Computed values

According to DFT (PBE), ordered Hf<sub>0.5</sub>Zr<sub>0.5</sub>SiO<sub>4</sub> [I-4m2] (biaxially strained by -0.8% in the (001) plane) has an a of 6.608 Å, a lattice parameter c of 6.051 Å, a mass per unit volume of 5.705 g/cc, an average nearest-neighbor distance of 1.718 Å, a shortest Zr–neighbor distance in the first coordination shell of 2.129 Å and a distance from Zr to its farthest first-shell neighbor of 2.293 Å.

According to DFT (PBE), TaNbSe5 [Cmcm] (at 1 GPa) has a mean density of states in a window of roughly ±0.4 eV centred on E<sub>F</sub> of 0.513 states/eV per atom.

According to GFN1-xTB (tight binding), alpha-Si<sub>3</sub>N<sub>4</sub> (biaxially strained by +1.5% in the (11-20) plane) has a volume per atom of 11.6 A^3/atom. Experimentally, unstrained Si3N4 (P31c) has a volume of 10.49 Å³/atom (diffraction).

According to revTPSS, D022 TaNi<sub>3</sub> [I4/mmm] has a mean density of states in a window of roughly ±0.2 eV centred on E<sub>F</sub> of 0.390 states/eV per atom and an avg. Fermi velocity v<sub>F</sub> of 4.261 10⁵ m/s.

According to DFT (PBEsol), Ti2VMoSi4 [Pmm2] has a mean density of states in a window of roughly ±0.2 eV centred on E<sub>F</sub> of 0.608 states/eV per atom.

At the MACE-MPA-0 (machine-learned potential) level, BeSeO<sub>4</sub> [I-4] shows a volume per atom of 13.6 A^3/atom.

At the DFT (PBEsol) level, w-BN [P6<sub>3</sub>mc] (remark: doubtful: it includes the strain energy of another functional's geometry) shows an energy relative to the P-6m2 phase of -17.10 meV/atom.

At the HSE06 hybrid DFT level, Y<sub>3</sub>Sc<sub>4</sub>N<sub>7</sub> [C2/m] (C2/m-ordered, unlike-pair fraction 48%) shows a computed smallest direct gap of 1.678 eV.

According to HSE03, ordered Mg<sub>0.25</sub>Zn<sub>0.75</sub>O [Pm-3m] has a computed smallest direct gap of 3.602 eV. When Mg0.25Zn0.75O (alloy, P63mc) is measured, the band gap is 3.83 eV (film, optical absorption).

At the DFT (PBEsol) level, Ti<sub>4</sub>SiAl<sub>3</sub> [Cmmm] shows an E<sub>f</sub> of -0.48 eV atom⁻¹.

According to HSE06@PBE, PbSiCl<sub>6</sub> [P312] (sheared by +2.25% between the [11-20] and [0001] axes) has a computed energy band gap of 4.50 eV.

According to DFT (PBE), GeSb2Se4 [R-3m] (remark: doubtful: it includes the strain energy of another functional's geometry) has an energy relative to the I-4m2 phase of 132.1 meV/atom.